Crystal  Symmetry  Method  Remark  Result  experimental value
Mg$_2$Al$_2$Te$_5$  P$\bar{3}$m1  HSE06  -  computed smallest direct band-gap energy E$_g$,dir 1.53 eV  -
KCa2LaF8  P4/mmm  HSE06  -  computed smallest direct band-gap energy E$_g$,dir 8.90 eV; computed band gap with SOC 8.90 eV  -
Li$_2$HfP$_2$  P$\bar{3}$m1  HSE06  -  computed smallest direct band-gap energy E$_g$,dir 1.36 eV; computed band gap with SOC 0.06 eV  -
Zn$_3$InAlSe$_6$  R3  HSE06  -  computed smallest direct band-gap energy E$_g$,dir 2.35 eV; computed band gap with SOC 2.26 eV  -
Ca$_3$SbBO$_3$  P6$_3$/mmc  HSE06  -  computed smallest direct band-gap energy E$_g$,dir 3.22 eV  -
Al$_9$Si$_2$O$_{16}$(BO$_3$)  Pmn2$_1$  r²SCAN0  -  computed smallest direct band-gap energy E$_g$,dir 8.23 eV; D$_{calc}$ 3.14 g/cm^3; energy relative to competing phases 14 meV/atom  -
Sr$_4$BiI$_5$  C2/m  HSE06  -  computed smallest direct band-gap energy E$_g$,dir 2.01 eV  -
Ba$_3$Nb$_2$O$_8$  R$\bar{3}$  HSE06  -  computed smallest direct band-gap energy E$_g$,dir 6.28 eV  -
Ba$_2$ZnSe$_3$  Pnma  HSE06  -  computed smallest direct band-gap energy E$_g$,dir 2.62 eV  -
CaMg$_2$UN$_4$  I4/mmm  HSE06  -  computed smallest direct band-gap energy E$_g$,dir 2.66 eV  -
Bi$_3$ScO$_6$  R$\bar{3}$  HSE06  -  computed smallest direct band-gap energy E$_g$,dir 3.58 eV; computed band gap with SOC 3.14 eV  -
Mg2TeI2  R-3m  HSE06+D3  -  computed smallest direct band-gap energy E$_g$,dir 3.22 eV; D$_{calc}$ 4.90 g/cm^3; energy relative to competing phases 12 meV/atom  -
Ho$_2$CCl$_2$  P$\bar{3}$m1  HSE06  4f levels left out  computed smallest direct band-gap energy E$_g$,dir 1.62 eV  -
SbAsS$_3$  Pnma  HSE06+D3  -  computed smallest direct band-gap energy E$_g$,dir 1.84 eV; D$_{calc}$ 4.40 g/cm^3; energy relative to competing phases 36 meV/atom  SbAsS3 (getchellite, P21/c): density = 3.92 g/cm³
strontium oxyorthosilicate  I4/mcm  HSE06  -  computed smallest direct band-gap energy E$_g$,dir 5.59 eV; computed band gap with SOC 5.56 eV  -
Cu$_3$VSe$_2$S$_2$  Cmm2  HSE06  -  computed smallest direct band-gap energy E$_g$,dir 2.16 eV; computed band gap with SOC 1.77 eV  -
BaSr$_2$O$_3$  P$\bar{3}$m1  HSE06  -  computed smallest direct band-gap energy E$_g$,dir 4.17 eV; D$_{calc}$ 5.42 g/cm^3; energy relative to competing phases 20 meV/atom  -
BaAu$_2$SiSe$_4$  I222  HSE06  -  computed smallest direct band-gap energy E$_g$,dir 1.55 eV  -
Ga2SbP  I-42d  HSE06  -  computed smallest direct band-gap energy E$_g$,dir 1.60 eV  -
RuSn  P2$_1$3  HSE06  -  computed smallest direct band-gap energy E$_g$,dir 0.54 eV  -
langasite-type barium niobium gallium silicate  -  r²SCANh  -  computed smallest direct band-gap energy E$_g$,dir 5.12 eV; D$_{calc}$ 5.06 g/cm^3; energy relative to competing phases -14 meV/atom  -
Ba3Mn2O8  R-3m  HSE06  -  computed smallest direct band-gap energy E$_g$,dir 3.55 eV; computed band gap with SOC 3.50 eV  -
Lu$_2$V$_2$O$_7$  C2/m  HSE06  -  computed smallest direct band-gap energy E$_g$,dir 1.38 eV; computed band gap with SOC 1.17 eV  -
cesium tetrafluoroarsenite  P2$_1$  PBE0  -  computed smallest direct band-gap energy E$_g$,dir 7.04 eV; D$_{calc}$ 3.54 g/cm^3; energy relative to competing phases -30 meV/atom  -
ErAgW$_2$O$_8$  C2/m  HSE06  4f levels left out  computed smallest direct band-gap energy E$_g$,dir 4.59 eV; computed band gap with SOC 4.48 eV  -
cadmium orthosilicate  R$\bar{3}$  HSE06  -  computed smallest direct band-gap energy E$_g$,dir 3.45 eV; computed band gap with SOC 3.45 eV; D$_{calc}$ 4.87 g/cm^3; energy relative to competing phases 28 meV/atom  -
bismuth diselenide  C2/m  HSE06  -  computed smallest direct band-gap energy E$_g$,dir 1.30 eV  -
bismuth(III) selenite  P2$_1$/c  HSE06  -  computed smallest direct band-gap energy E$_g$,dir 4.87 eV  -
matlockite (lead chloride fluoride)  -  HSE06  -  computed smallest direct band-gap energy E$_g$,dir 4.58 eV  optical gap = 4.59 eV (single crystal, transmission edge)
MgTe3O8  C2/c  HSE06  -  computed smallest direct band-gap energy E$_g$,dir 3.89 eV; computed band gap with SOC 3.78 eV; D$_{calc}$ 5.91 g/cm^3; energy relative to competing phases 66 meV/atom  -
trigonal diyttrium dioxide sulfide  -  HSE06  -  computed smallest direct band-gap energy E$_g$,dir 4.40 eV  -
half-Heusler ScNiSb  F$\bar{4}$3m  HSE06  -  computed smallest direct band-gap energy E$_g$,dir 1.57 eV  -